[MACE-MPA-0 (machine-learned potential)] ZrN in P-62m: formation energy from the elements = -1.41 eV atom⁻¹; vs experimental value: ZrN (Fm-3m): formation enthalpy -365.5 kJ/mol, or -1.894 eV/atom (298 K)
[vdW-DF3-opt2] IrPtW2 in Amm2: theoretical band gap Eg = 0.00 eV
[HSE06 hybrid DFT] VH4O2Cl2 in C2/m (remark: not the ground state): atomic volume = 13.6 Å³ per atom
[DFT (PBEsol)] VCaB4 in P6/mmm: DOS within ~0.2 eV of EF = 0.396 states/eV per atom, shear modulus (VRH average) = 187.7 GPa, modulus of elasticity (Hill average) = 424.3 GPa, elastic constant C11 = 501.0 GPa, elastic constant C12 = 63.80 GPa, elastic constant C13 = 59.85 GPa
[r2SCAN meta-GGA] ordered Mg0.25Zn0.75S0.25Te0.75 in Pmm2 (remark: doubtful): directionally averaged hole effective mass (harmonic mean) = 0.407 mₑ
[PBEsol0] beta-moly disilicide, +3.6% shear, axes [1-100] and [0001]: theoretical Eg^dir = 1.782 eV
[HSE06 hybrid DFT] ordered Mg0.5Hg0.5InF5 in P-1 (remark: doubtful: it includes the strain energy of another functional's geometry): formation energy from the elements = -2.57 eV atom⁻¹
[DFT (PBEsol)] NiTa2 in Fmmm: lowest optical phonon frequency at Γ (imaginary shown as negative) = 89.11 cm-1
[MS-PBEl] HfTi2Sb in P4/mmm: DOS within ~0.2 eV of EF = 1.119 states/eV per atom, mean Fermi speed = 2.477 10⁵ m/s
[DFT (PBEsol)] BiAlCsH in P3m1: elastic constant C13 = 12.00 GPa, elastic constant C33 = 29.41 GPa, elastic constant C44 = 13.96 GPa, Poisson's ratio νH in the Hill approximation = 0.250, longitudinal sound speed in the polycrystalline material = 2.877 km/s, S-wave velocity of the polycrystalline material = 1.661 km/s
[MACE-MPA-0 (machine-learned potential)] ordered In0.5Ga2.5BAs4 in R3m: lowest optical phonon frequency at Γ (imaginary shown as negative) = 27.69 cm-1
[HSE03] RhPtAl2 in P4/mmm: theoretical band gap Eg = 0.00 eV
[PET-MAD-S 1.6 (machine-learned potential)] Cu3HfSe4 in P-43m: atomic volume = 23.0 Å³ per atom
[SevenNet-0 (machine-learned potential)] CaLa2Hg3 in P4/mmm: shear modulus (VRH average) = 9.65 GPa, modulus of elasticity (Hill average) = 26.91 GPa, elastic constant C11 = 50.34 GPa, elastic constant C12 = 39.51 GPa, elastic constant C13 = 38.01 GPa, elastic constant C33 = 52.17 GPa
[r2SCAN meta-GGA] Ga3AlPAs3 in Pmm2, -0.75% uniaxial strain along [010]: a-axis length = 3.976 Å, b-axis length = 3.946 Å, lattice parameter c = 11.25 Å, density ρ = 4.629 g/cm³, ⟨dNN⟩ = 2.420 Å, shortest As–X distance (X in the first shell) = 2.438 Å
[MS0] MoMgSrCaO6 in F-43m (remark: doubtful): electron band mass = 1.10 mₑ
[HSE06 hybrid DFT] ordered Cd0.2Zn0.8Se0.6Te0.4 in Imm2: theoretical Eg^dir = 1.746 eV
[DFT-LDA] cadmium(II) selenide in Cmc21: atomic volume = 26.9 Å³ per atom; vs experimental value: CdSe (P63mc): volume 28.05 Å³/atom (diffraction)
[HSE06 hybrid DFT] MoCo8 in I4/mmm: theoretical band gap Eg = 0.00 eV
[SevenNet-0 (machine-learned potential)] ordered LaZn1.5Hg1.5Si in C2: bulk modulus B0 = 60 GPa
[PET-OMat-S (machine-learned potential)] ZnNiLaGe in R3m: atomic volume = 19.9 Å³ per atom
[RPA@r2SCAN] LiHfIrGe in F-43m: formation energy from the elements = -0.75 eV atom⁻¹
[PET-OMAD-S (machine-learned potential)] InAgMg2Se4 in I-42m: atomic volume = 26.7 Å³ per atom
[HISS] silver aluminium diselenide in P3m1: theoretical band gap Eg = 2.33 eV; vs experimental value: AgAlSe2 (I-42d): band gap 2.55 eV
[MACE-MPA-0 (machine-learned potential)] Ni2PtMo in Pmm2: formation energy from the elements = -0.10 eV atom⁻¹
[DFT-LDA] AlIrFeTa in F-43m: atomic volume = 13.7 Å³ per atom
[DFT (PBEsol)] Na2Ga2OSe3 in C2, +0.5% uniaxial strain along [010]: static εr = 11.2
[MACE-MPA-0 (machine-learned potential)] Cu5V in Cmmm (remark: not the ground state): shear modulus (VRH average) = 49.46 GPa, modulus of elasticity (Hill average) = 131.4 GPa, Poisson's ratio νH in the Hill approximation = 0.329, longitudinal sound speed in the polycrystalline material = 4.879 km/s, S-wave velocity of the polycrystalline material = 2.464 km/s, ΘD (elastic) = 354.1 K
[r2SCAN meta-GGA] potassium nitrite in Amm2: atomic volume = 15.6 Å³ per atom; vs experimental value: KNO2 (Cm): volume 18.41 Å³/atom (diffraction)
[r2SCAN meta-GGA] PbMg2S3 in P-3m1: a-axis length = 3.827 Å, lattice parameter c = 9.660 Å, density ρ = 4.769 g/cm³, ⟨dNN⟩ = 2.682 Å, shortest S–X distance (X in the first shell) = 2.623 Å, maximum distance from S to its first-shell neighbors = 2.943 Å
[r2SCAN meta-GGA] Mg3BeSe4 in I-42m: directionally averaged hole effective mass (harmonic mean) = 0.524 mₑ
[DFT-LDA] Ni3IrRu5 in P31m: theoretical band gap Eg = 0.00 eV